Computed values

DFT-r2SCAN run on CaFe2I6 (C2/m) (remark: doubtful: it includes the strain energy of another functional's geometry) finished: formation energy = -0.97 eV/atom
DFT-PBEsol run on Mg3BN3 (P6_3/m) finished: formation energy = -0.93 eV/atom
AM05 run on TiPd3 (I4/mmm) finished: formation energy = -0.62 eV/atom [observed: TiPd3 (P63/mmc): formation enthalpy = -260 kJ/mol (powder, direct synthesis calorimetry)]
DFT-HSE06 run on AuGeBi (P3m1) finished: formation energy = 0.15 eV/atom
PET-OMat-S (machine-learned potential) run on ScIn2YN4 (C2/m) finished: formation energy = -0.79 eV/atom
DFT (LDA) run on BaNb2O6 (C2/m) (remark: doubtful: it includes the strain energy of another functional's geometry) finished: formation energy = -3.21 eV/atom
vdW-DF-C09 run on In6N3PAs2 (P31m) (remark: doubtful: it includes the strain energy of another functional's geometry) finished: formation energy = 0.01 eV/atom
DFT-r2SCAN run on Rb2LiSb (Cmcm) finished: formation energy = -0.61 eV/atom
optB86b-vdW run on TiTe (Pnma) finished: formation energy = -0.71 eV/atom
DFT-HSE06 run on MoPt2Se4Te2 (C2/m) (remark: doubtful: it includes the strain energy of another functional's geometry) finished: formation energy = -0.33 eV/atom
PET-MAD-S 1.6 (machine-learned potential) run on MgPdZn (Amm2) finished: formation energy = -0.51 eV/atom
r2SCAN+SOC run on TiIr3 (P6_3/mmc) finished: formation energy = -0.72 eV/atom
DFT-HSE06 run on Al2PSb (R-3m) (remark: doubtful: it includes the strain energy of another functional's geometry) finished: formation energy = -0.16 eV/atom
DFT-PBEsol run on AlPt2In (Pmm2) finished: formation energy = -0.60 eV/atom
DFT (LDA) run on K5H3F2 (C2/m) (remark: doubtful: it includes the strain energy of another functional's geometry) finished: formation energy = -1.34 eV/atom
DFT-PBEsol run on ZrW2Si2 (P4/mbm) finished: formation energy = -0.30 eV/atom